Calculations on Mo1 S3 Se1 Ti1 (P3m1, trigonal) (+2.25% [11-20] uniaxial strain) with GFN1-xTB (tight binding) (remark: doubtful: it relaxed to a cell whose proportions differ from the given one's by over 8%) yield a density of states within about 0.2 eV of the Fermi energy of 0.696 states/eV per atom, a total energy per atom referenced to zero strain of 3.201 meV/atom and a σ_uniaxial (tensile > 0) of 2.449 GPa.

Calculations on C2 La6 Si1 Sn1 (Fm-3m, cubic) with LAK yield an enthalpy of formation of -0.5 eV atom⁻¹.

Calculations on NaBeAs (P-6m2) with DFT-LDA yield a bulk modulus of 51 GPa.

Calculations on Cl2 F2 K2 Pb1 (I4/mmm, tetragonal) with GGA-PBEsol yield an atomic volume of 26 A^3/atom.

With DFT-LDA, we obtain for K2TeBr4 (I4/mmm) a harmonic mean of the directional hole effective masses of 2.500 m₀, an isotropic shear modulus μ (Hill approximation) of 8.36 GPa, a modulus of elasticity (Hill average) of 21.41 GPa, an elastic modulus C11 of 40.98 GPa and an elastic modulus C12 of 11.67 GPa.

Calculations on Al1 Br2 Cl4 Lu1 (P1, triclinic) with rVV10 yield an isotropic shear modulus μ (Hill approximation) of 8.73 GPa, a modulus of elasticity (Hill average) of 22.59 GPa, a highest zone-center phonon frequency of the computed cell of 331.7 cm-1, an excess enthalpy over a mechanical mixture of C2 LuAlCl6 and C2 LuAlBr6 of 2.285 meV/atom and a Hill-averaged Poisson ratio of 0.294.

Calculations on Br1 C3 N1 (P21/m, monoclinic) (at p = 3 GPa) with rVV10 yield an atomic volume of 16 A^3/atom.

Calculations on Ga1 In1 O8 W2 (Imm2, orthorhombic) (at p = 6 GPa) with MACE-MPA-0 (machine-learned potential) yield an atomic volume of 12 A^3/atom.

Calculations on O4 Si1 Ti1 (I-4, tetragonal) with LDA+U yield an atomic volume of 21 A^3/atom.

Calculations on O1 Zn1 (F-43m, cubic) (-1.6% [110] uniaxial strain) with GGA-PBEsol yield an atomic volume of 12 A^3/atom. Measurements on unstrained O1 Zn1 (P63mc) find a volume of 11.90 Å³/atom (293 K, diffraction).

With HSE, we obtain for InGa2P2Sb (Cm) an atomic volume of 25 A^3/atom.

With OFR2, we obtain for Al1 Nb1 O6 Pb1 Sr1 (F-43m, cubic) (remark: doubtful) a harmonic mean of the directional hole effective masses of 0.971 m₀.

Calculations on Pt5 Rh1 (C2/m, monoclinic) (+2.4% [100] uniaxial strain) with SevenNet-0 (machine-learned potential) yield a frequency of the lowest Γ-point optical mode (negative values denote imaginary frequencies) of 44.84 cm-1.

With SevenNet-0 (machine-learned potential), we obtain for Ge3 In2 O12 Rb2 Si1 (P1, triclinic) an enthalpy of formation of -1.9 eV atom⁻¹.

Calculations on Al1 Ga1 Mg1 Se2 Te2 (P1, triclinic) with AK13 yield a one-third of the trace of the high-frequency dielectric tensor of 5.407 and a directionally averaged long-wavelength refractive index of 2.325.

With r²SCAN, we obtain for 15R-SiC (R3m, rhombohedral) (under biaxial strain of +1.6% in the (11-20) plane) (remark: without LO-TO splitting) a highest Γ-point phonon frequency of 910 cm-1. In the lab, unstrained SiC (15R, R3m) shows a highest zone-centre phonon of 965 cm⁻¹ (Raman).

Calculations on As1 Au5 Mg1 (P4/mmm, tetragonal) with HSE (remark: doubtful) yield a density of states within about 0.2 eV of the Fermi energy of 0.281 states/eV per atom.

Calculations on Ir1 Ni1 Pt1 Ti1 (Pmmm, orthorhombic) with HSE yield a frequency of the lowest Γ-point optical mode (negative values denote imaginary frequencies) of 117.8 cm-1.

With GGA-PBEsol, we obtain for Mn3 Nb2 Sc1 (P4/mmm, tetragonal) (at p = 8 GPa) a frequency of the lowest Γ-point optical mode (negative values denote imaginary frequencies) of 88.37 cm-1.

Calculations on Ag1 W5 (Cmmm, orthorhombic) (under biaxial strain of +2% in the (001) plane, other dimensions fixed) with HISS yield a calculated band gap of 0.0 eV.

With DFT-LDA, we obtain for ilmenite CdSnO3 (under biaxial strain of +2.4% in the (10-10) plane, other dimensions fixed) a total energy per atom referenced to zero strain of 14.01 meV/atom and an avg. in-plane stress (+ = tension) of 6.997 GPa.

Calculations on Ca2 Cd1 O3 (Immm, orthorhombic) with SCAN+rVV10 (remark: doubtful) yield a harmonic mean of the directional hole effective masses of 1.145 m₀.

With r²SCAN, we obtain for Br6 Ca1 In2 Pb1 (R3, rhombohedral) a one-third of the trace of the high-frequency dielectric tensor of 3.990, a directionally averaged long-wavelength refractive index of 1.998 and an optical anisotropy Δn (ne − no) of -0.041.

Calculations on Al1 Li1 S2 (P-4m2, tetragonal) with PET-OMAD-S (machine-learned potential) yield an isotropic shear modulus μ (Hill approximation) of 20.60 GPa, a modulus of elasticity (Hill average) of 54.30 GPa, an elastic modulus C11 of 107.7 GPa, an elastic modulus C12 of 17.12 GPa, an elastic modulus C13 of 34.11 GPa and an elastic modulus C33 of 66.03 GPa.